{"formula": "CdGePSb", "sg": "I2_12_12_1, #24", "xc": "PBEsol", "heat of formation [eV/atom]": 0.03}
{"formula": "ZnHg3P8", "sg": "C2/m", "xc": "rVV10", "atomic volume [Å³ per atom]": 21.9}
{"formula": "TiNb2In intermetallic", "sg": "P4_2/mmc, #131", "xc": "PET-OMat-S (machine-learned potential)", "remark": "without LO-TO splitting", "highest Γ-point phonon frequency [cm⁻¹]": 269}
{"formula": "TaRuCoPt intermetallic", "sg": "Pmmm, #47", "xc": "r2SCAN", "heat of formation [eV/atom]": -0.41}
{"formula": "MnCo2Pt8 intermetallic", "sg": "C2/m, #12", "xc": "MS-PBEl", "remark": "doubtful: it includes the strain energy of another functional's geometry", "heat of formation [eV/atom]": -0.25}
{"formula": "Ti8Ni3Ag intermetallic", "sg": "P4/mmm, #123", "xc": "LDA", "electronic density of states near the Fermi level (within about 0.4 eV) [states/eV per atom]": 0.847}
{"formula": "manganese osmium germanide Mn4OsGe", "sg": "Cmmm, #65", "xc": "MACE-MPA-0 (machine-learned potential)", "atomic volume [Å³ per atom]": 12.1}
{"formula": "SiO2 (silica)", "sg": "P6_322, #182", "case": "-2.4% strain applied along the [11-20] axis", "lab value": "SiO2 (amorphous): electron mass = 0.5 m_e (film, tunnelling effective mass, thermally grown thin oxide, Fowler-Nordheim tunnelling)", "xc": "mBJ", "effective mass of electrons [m0]": 0.64}
{"formula": "tungsten titanium oxide WTi3O8", "sg": "Immm, #71", "xc": "PBEsol", "remark": "doubtful", "heat of formation [eV/atom]": -2.83}
{"formula": "cobalt iridium nickel silicide CoIr2Ni3Si6", "sg": "P4mm, #99", "xc": "HSE06", "electronic density of states near the Fermi level (within about 0.4 eV) [states/eV per atom]": 0.292}
{"formula": "iron cobalt ruthenium germanide FeCoRuGe", "sg": "R3m, #160", "lab value": "FeCoRuGe (F-43m): saturation moment per atom = 1.25 μB (5 K, isothermal magnetisation)", "xc": "HISS", "net magnetization [μB/atom]": 1.25}
{"formula": "TiWMn4 intermetallic", "sg": "F-43m, #216", "xc": "MACE-MPA-0 (machine-learned potential)", "lowest q = 0 optical phonon frequency ν_opt (minus sign if imaginary) [cm⁻¹]": 78.32}